DFT (LDA) predicts that alpha-CuInSe2 has a mean atomic volume of 23.6 Å3/atom. In experiments on CuInSe2 (I-42d), the volume is 24.30 Å³/atom (293 K, diffraction). PET-MAD-S 1.6 (machine-learned potential) gives rhombohedral Nb3Mo3SnGe in No. 146 a formation enthalpy of -0.20 eV per atom. DFT-PBEsol predicts that tetragonal Sc3LiAl2 in No. 123 has a mean atomic volume of 19.4 Å3/atom. MACE-MPA-0 (machine-learned potential) gives tetragonal CsMg4As3 in No. 123 a mean atomic volume of 27.7 Å3/atom. SevenNet-0 (machine-learned potential) gives rhombohedral InGa3P3Sb in No. 160 (biaxially strained by +1% in the (0001) plane, cell otherwise fixed) a lowest optical-branch frequency at the BZ center (negative for an imaginary mode) of 36.69 cm-1. mTASK gives AuAsO2 in P21/m (+1.6% biaxial strain in the (001) plane) a calculated bandgap of 2.28 eV. DFT-HSE06 gives monoclinic V2Al3 in No. 12 a mean atomic volume of 14.2 Å3/atom. DFT-HSE06 predicts that monoclinic V2MoTe6 in No. 12 (remark: doubtful: it includes the strain energy of another functional's geometry) has a formation enthalpy of -0.36 eV per atom.